EAM (force field) run on W2Pt in Fm-3m, cell parameters taken from W2Ni (remark: without LO-TO splitting) finished: highest-frequency Γ mode without LO–TO splitting = 190 cm⁻¹
rev-vdW-DF2 run on WMoTe4 in Cm, -1.6% uniaxial deformation along [010] finished: longest W–X distance (X = first-shell neighbor) = 2.740 Å, mean transverse strain ε_trans = 0.380 %
DFT (LDA) run on InNbO4 in C2/m finished: atomic volume = 14.1 Å³/atom [lab value: InNbO4 (P2/c): volume 11.96 Å³/atom (diffraction)]
HSE06@PBE run on cubic perovskite YAlO3 in Pm-3m finished: calculated electronic band gap = 4.67 eV
HSE06@PBE run on c-HfO2 finished: calculated minimum direct band gap = 5.558 eV [lab value: HfO2 (monoclinic, P21/c): smallest direct gap 5.61 eV (powder, 300 K, diffuse reflectance)]
EAM (force field) run on Mo3Co in P4/mmm finished: atomic volume = 14.9 Å³/atom
rSCAN run on WMo5 in P2/m (remark: doubtful: it includes the strain energy of another functional's geometry) finished: E_f = 0.01 eV atom⁻¹
WC run on MnPdGe in P-62m, moments aligned ferromagnetically finished: magnetic moment = 1.11 μB per atom [lab value: MnPdGe (P-62m): net moment 1.17 μB/atom (at 6 K)]
DFT-PBE run on Sr2TaSnO6 in P4/mmm, at 3 GPa finished: calculated electronic band gap = 0.00 eV
LAK run on Ba2AlTaO6 in P4/mmm finished: calculated minimum direct band gap = 1.898 eV
DFT-PBE run on CsKCl2 in R-3m, +1% biaxial strain parallel to (0001) finished: atomic volume = 38.3 Å³/atom
PBE+D3(BJ) run on WSnS3Se in P3m1, +2% biaxial strain in the (0001) plane finished: atomic volume = 20.6 Å³/atom
rVV10 run on W2Mo in Fmmm finished: N(E) within ~0.2 eV of EF = 0.485 states/eV per atom, ⟨vF⟩ = 7.746 10⁵ m/s
hybrid DFT (HSE06) run on ScGaSb2 in P3m1 finished: calculated electronic band gap = 0.87 eV
DFT (LDA) run on Cd2Mn3O8 in C2/m, (010) in-plane biaxial strain of +3%, no out-of-plane cell relaxation (remark: doubtful) finished: energy difference ΔE with respect to the unstrained lattice = 21.71 meV per atom
revTPSS run on TiO2 in Pnma, +2% biaxial strain parallel to (010) finished: calculated minimum direct band gap = 3.264 eV [lab value: unstrained TiO2 (anatase, I41/amd): smallest direct gap 3.98 eV (experiment quoted from earlier work)]